First-principles data

PBEsol gives the (10$\bar{1}$0) surface of trigonal PdNi$_5$ [P$\bar{3}$m1, #164] (6.6-Å-thick slab) a magnetic moment per atom of 0.65 Bohr magnetons per atom.
AM05 predicts that the (110) surface of cubic MnCu$_2$In [Fm$\bar{3}$m, #225] (8.6-Å-thick slab) has a magnetic moment per atom of 0.96 Bohr magnetons per atom.
r2SCAN gives Tb2Pd2In [P4/mbm] a magnetic moment per atom of 2.44 Bohr magnetons per atom. In experiments on it, the saturation moment per atom is 3.82 μB (in a saturating field, 2 K, magnetisation up to 14 T along the easy c axis).
r2SCAN+rVV10 gives the (10-11) surface of MnGe [P6/mmm] (10.8 Å film) a magnetic moment per atom of 1.46 Bohr magnetons per atom.
HSE06 predicts that the (110) surface of tetragonal Fe$_2$CoPd$_3$ [P4/mmm, #123] (5.6-Å-thick slab) (remark: doubtful: the cells may be in different spin or electronic states, so their differences needn't come from the stated change) has a magnetic moment per atom of 1.62 Bohr magnetons per atom.
r2SCAN+rVV10 predicts that the (110) surface of elpasolite Cs$_2$NaFeCl$_6$ (7.3-Å-thick slab) has a magnetic moment per atom of 0.50 Bohr magnetons per atom.
HSE06 gives the (110) surface of orthorhombic K$_2$Pd$_2$CoS$_4$ [Fmmm, #69] (7.9-Å-thick slab) a magnetic moment per atom of 0.26 Bohr magnetons per atom.
BEEF-vdW predicts that the (100) surface of tetragonal Cs$_2$IrClBr$_5$ [I4mm, #107] (11.0-Å-thick slab) has a magnetic moment per atom of 0.11 Bohr magnetons per atom.